* CsAlTe2 (I4/mcm): SG4 (remark: without LO-TO splitting) highest zone-center phonon 336 cm⁻¹
* CrAu4 (C2/m): HSE density of states within about 0.4 eV of the Fermi level 0.254 states/eV per atom, largest spin moment on one atom 4.109 μB; vs measured: CrAu4 (Au4X structure, I4/m): ordered moment = 3.2 μB (for Cr, literature magnetic measurement)
* FePO (P2$_{1}$/c): HSE volume 10.9 Å³ per atom
* Y$_{4}$Ti$_{4}$Sn$_{3}$Ge (I4mm): GGA-PBEsol lowest optical phonon at the zone centre (negative if imaginary) 81.99 cm⁻¹
* Pd$_{2}$In$_{3}$ (P$\bar{3}$m1), -2.4% biaxial strain in the (0001) plane, other dimensions held: GGA-PBEsol lowest optical phonon at the zone centre (negative if imaginary) 99.79 cm⁻¹
* Sr$_{2}$Rh$_{3}$Zn (R$\bar{3}$m): PBEsol+DMFT largest lasting moment of a d shell in the paramagnet 0.118 μB, largest instantaneous moment of a d shell 1.072 μB, mass enhancement of the quasiparticles 1.223
* KSrI$_{3}$ (Cmcm): PET-OMat-S (machine-learned potential) volume 45.8 Å³ per atom
* NbTiAl (Imma), on the lattice of NbVAl: HSE density of states within about 0.2 eV of the Fermi level 0.672 states/eV per atom